With GGA-PBEsol, we obtain for ordered Mg0.25Cd0.25Zn0.5O (Cm) a crystallographic density D_x of 5.343 g/cm3, an average nearest-neighbor distance of 1.996 Å, a unit cell dimension a of 12.10 Å, a b lattice parameter of 3.332 Å, a c of 5.764 Å and a conventional unit-cell parameter β of 117.6 degrees.
With PET-OMAD-S (machine-learned potential), we obtain for nitratine (NaNO3) (R-3c) (+2.4% biaxial strain in the (0001) plane, other dimensions held) a strain energy of 3.295 meV per atom and a ⟨σ_∥⟩ (tension positive) of 1.697 GPa.
With LDA, we obtain for InGaAl2O6 (R3) (-1.2% biaxial strain in the (0001) plane) a cell volume per atom of 9.3 A^3/atom.
With MACE-MPA-0 (machine-learned potential), we obtain for Cr1 O4 Ta1 (Cmmm) (-3% equibiaxial strain in (001)) a cell volume per atom of 10.8 A^3/atom.
With r²SCAN+rVV10, we obtain for Pt1 S4 Sn1 (P-3m1) (+2% biaxial strain parallel to (0001), zero out-of-plane strain) (remark: doubtful) a direction-averaged hole mass m_h (harmonic mean) of 1.105 m₀.
Calculations on Br4 Ge1 (P-43m) with r²SCAN+D3(BJ) (remark: doubtful) yield a cell volume per atom of 35.7 A^3/atom. Experimentally, Br4 Ge1 (P21/c) has a volume of 34.68 Å³/atom (93 K, diffraction).
With GGA-PBEsol, we obtain for SrIn2P2 (P63/mmc) (+1.5% uniaxial strain along [0001]) a mean transverse strain ε_trans of -0.324 %.
Calculations on In4AlNAs4 (Cm) with SevenNet-l3i5 (machine-learned potential) yield an enthalpy of formation of -0.16 eV atom⁻¹.
Calculations on Ge1 O7 Sc2 Si1 (Cm) with MACE-MPA-0+D3(BJ) (machine-learned potential) yield a min. optical phonon freq. at Γ (imag. as negative) of 92.01 cm⁻¹.
Calculations on P2 Pb1 Si1 (P3m1) with GW (G₀W₀@PBE) yield a computed band-gap energy of 0.56 eV.
With GGA-PBE, we obtain for Sm2Hf2O7 pyrochlore a crystallographic density D_x of 8.453 g/cm3, an average nearest-neighbor distance of 2.147 Å, a unit cell dimension a of 10.65 Å and an average distance from the Sm site to its 8 nearest neighbors of 2.512 Å. In the lab, it shows a = 10.584 Å (polycrystal, 295 K, synchrotron X-ray diffraction).
Calculations on Au1 Hg1 P2 Pb1 (Cm) with GGA-PBEsol yield a DOS near E_F (about ±0.2 eV) of 0.344 states/eV per atom.
Calculations on Au3 Y1 (Pm-3m) with PET-OMat-S (machine-learned potential) yield an enthalpy of formation of -0.58 eV atom⁻¹.
Calculations on Hf1 Mn9 O20 (C2/m) with PBE+U yield a cell volume per atom of 10.1 A^3/atom.
With MACE-MPA-0 (machine-learned potential), we obtain for Al1 In1 O3 (R3) (+2.25% equibiaxial strain in (0001)) a strain energy of 14.72 meV per atom and a ⟨σ_∥⟩ (tension positive) of 9.081 GPa.
Calculations on C1 Cd2 Na4 S2 (P4/mmm) (constrained to the Na4Mg2CS2 lattice) with GGA-PBE yield a DOS near E_F (about ±0.2 eV) of 0.387 states/eV per atom, a C11 of 69.87 GPa, a C12 of 44.55 GPa, a C13 of 10.63 GPa, a C33 of 42.74 GPa and a C44 of 10.80 GPa.
Calculations on Ga2Al3As5 (C2) with HSE06@PBE yield a computed band-gap energy of 2.07 eV.
With GGA-PBEsol, we obtain for ordered CsCl0.5Br0.5 (P4/mmm) (+1.5% equibiaxial strain in (001)) a cell volume per atom of 36.7 A^3/atom.
With EAM (force field), we obtain for Au1 Cu1 Mg6 (P4/mmm) a bulk modulus B of 55 GPa.
With Tersoff (force field), we obtain for SiO2 (Imma) (+1.6% biaxial strain in the (100) plane, other dimensions held) a min. optical phonon freq. at Γ (imag. as negative) of -162.1 cm⁻¹.
Calculations on ordered In0.75Ga0.25Sb0.25As0.75 (Pmm2) (-1% equibiaxial strain in (001)) with GGA-PBEsol yield a cell volume per atom of 28.1 A^3/atom.
Calculations on Cu4 Rb1 Te3 (P4/mmm) (+4.5% equibiaxial strain in (001)) with GGA-PBEsol yield a cell volume per atom of 23.5 A^3/atom.
Calculations on ordered Zr0.5Ti0.5Cl4 (P2) (+1.5% equibiaxial strain in (001)) with r²SCAN+D3(BJ) yield a unit cell dimension a of 6.162 Å, a b lattice parameter of 7.370 Å, a c of 6.179 Å, a crystallographic density D_x of 2.644 g/cm3, an average nearest-neighbor distance of 2.326 Å and a shortest bond length from Ti to its first coordination sphere of 2.180 Å.
With GGA-PBEsol, we obtain for TiSnSi2O8 (P3) (at 4 GPa) a computed direct gap E_g,dir of 3.695 eV.